DFT results

cubic Fe$_{3}$As (space group #221) | MACE-MPA-0 (machine-learned potential) | formation enthalpy: 0.0 eV per atom
tetragonal Pb$_{2}$GeSiP$_{4}$ (space group #82) | HSE06 hybrid DFT | calculated energy band gap: 0.4 eV
monoclinic C$_{5}$FeO$_{5}$ (space group #15), at 1 GPa | TASK (remark: doubtful) | direction-averaged hole mass m$_{h}$ (harmonic mean): 7.803 m_0
LiNbO3-type ZnGeO3 (space group R3c), -2.4% biaxial strain in the (11-20) plane | r2SCAN meta-GGA | lattice parameter a: 4.959 angstrom | unit cell dimension c: 12.75 angstrom | crystal density: 6.688 g/cm^3 | average nearest-neighbour interatomic distance: 1.876 angstrom | minimum first-shell distance around O: 1.848 angstrom | distance from O to its farthest first-shell neighbor: 1.976 angstrom
monoclinic ordered Co$_{3}$Al$_{2.5}$Ga$_{1.5}$ (space group #6), Pm order with 50% unlike pairs | HSE06 hybrid DFT (remark: doubtful: it includes the strain energy of another functional's geometry) | formation enthalpy: -0.2 eV per atom
trigonal CaCd$_{2}$AsSb (space group #156) | r2SCAN meta-GGA | cell volume per atom: 27 Å³/atom
B19 TiAu (space group Pmma) | LDA (VWN) | N(E) within ~0.2 eV of E$_{F}$: 1.216 states/eV per atom | Fermi velocity averaged over the Fermi surface: 2.584 10⁵ m/s | spin polarisation near the Fermi level: 2.97 % | maximum spin magnetic moment on a single atom: 0.363 μB [expt.: ordered moment 0.15 μB (for Ti, at 2 K, by neutron diffraction, on a polycrystal)]
monoclinic C$_{4}$H$_{4}$N$_{8}$ (space group #14) | HSE06+BSE | exciton binding energy (lowest direct state): 1.839 eV | E$_{X}$ (lowest bright state): 2.483 eV
monoclinic Ba$_{2}$InGaO$_{5}$ (space group #8) | SG4 | calculated E$_{g}$^dir: 2.166 eV
orthorhombic YTiNi (space group #62) | r2SCAN+rVV10 | formation enthalpy: -0.3 eV per atom
monoclinic Pt$_{10}$NiPd (space group #10) | mBEEF | N(E) within ~0.4 eV of E$_{F}$: 1.004 states/eV per atom | spin polarisation near the Fermi level: -3.54 % | maximum spin magnetic moment on a single atom: 1.106 μB
hexagonal Nb$_{4}$B$_{2}$PtSe (space group #187) | MACE-MPA-0 (machine-learned potential) | cell volume per atom: 15 Å³/atom
tetragonal H$_{4}$NI (space group #129) | PET-OMAD-S+D3(BJ) (machine-learned potential) | bulk elastic modulus: 11 GPa [expt.: H4NI (8-coordinate, Pm-3m): bulk modulus 18.8 GPa (8-coordinate polymorph)]
1T-NbS$_{2}$ | PBEsol+DMFT | largest screened d-shell local moment in the paramagnetic phase: 0.136 μB | max. d-shell μ$_{inst}$: 1.677 μB | mass enhancement factor: 1.104
tetragonal LiSc$_{2}$Ni (space group #123) | MACE-MPA-0 (machine-learned potential) | stiffness matrix element C44: 27.22 GPa | Poisson's ratio (Hill): 0.289 | v$_{L}$ (polycrystal): 3.982 km s⁻¹ | polycrystalline transverse sound velocity: 2.170 km s⁻¹ | Debye temperature Θ$_{D}$ from the average sound velocity: 270.1 K
monoclinic Ag$_{2}$CdSiS$_{3}$Te (space group #8), +2.4% biaxial strain in the (001) plane | PET-MAD-S 1.6 (machine-learned potential) | cell volume per atom: 24 Å³/atom
tetragonal Mn$_{2}$Ga$_{5}$ (space group #127), at 3 GPa | GGA-PBEsol | ΔV/V: -2.381 %
tetragonal MgInSnBi (space group #99) | BLYP | formation enthalpy: 0.0 eV per atom
monoclinic Sr$_{2}$BiTaO$_{6}$ (space group #12) | GGA-PBEsol | bulk elastic modulus: 137 GPa
tetragonal La$_{2}$FeGaC (space group #123), on the lattice of Sc2FeGaC | optB86b-vdW | net spin moment: 0.0 μ_B/atom
hexagonal TaVSi (space group #189) | PET-OMat-S (machine-learned potential) | bulk elastic modulus: 195 GPa
Ga2Sb4N3P3 (space group P3m1) | rev-vdW-DF2 | cell volume per atom: 20 Å³/atom
tetragonal CSe$_{2}$ (space group #136), at 3 GPa, started as P42/mnm | GGA-PBEsol | calculated energy band gap: 1.4 eV
Cs4RbKAs2 (space group P-62m) | PET-OMat-S (machine-learned potential) | Hill-averaged shear modulus G$_{H}$: 2.41 GPa | Young's modulus E in the Hill approximation: 6.66 GPa | stiffness matrix element C11: 12.93 GPa | stiffness matrix element C12: 11.28 GPa | stiffness matrix element C13: 5.10 GPa | stiffness matrix element C33: 17.40 GPa
NbMnNi2 (space group I4/mmm), on the lattice of MoMnNi2 | GGA-PBEsol | bulk elastic modulus: 260 GPa
bromoform (CHBr$_{3}$) (space group #173), at 4 GPa | rVV10 | average electron effective mass: 0.84 m_0
tetragonal BaCu$_{2}$O$_{2}$ (space group #141) | PBEsol+D3(BJ) | calculated energy band gap: 1.3 eV
orthorhombic ReCl$_{4}$ (space group #65) | rev-vdW-DF2 | net spin moment: 0.0 μ_B/atom
tetragonal PSeO (space group #139) | mBEEF | formation enthalpy: 0.0 eV per atom
tetragonal HfNb$_{5}$VN$_{7}$ (space group #107) | GGA-PBEsol | cell volume per atom: 10 Å³/atom
tetragonal CuCd$_{2}$AlTe$_{4}$ (space group #121) | HSE06 hybrid DFT | calculated E$_{g}$^dir: 1.787 eV | direction-averaged hole mass m$_{h}$ (harmonic mean): 0.276 m_0
In4SeS (space group Amm2) | GGA-PBEsol | cell volume per atom: 25 Å³/atom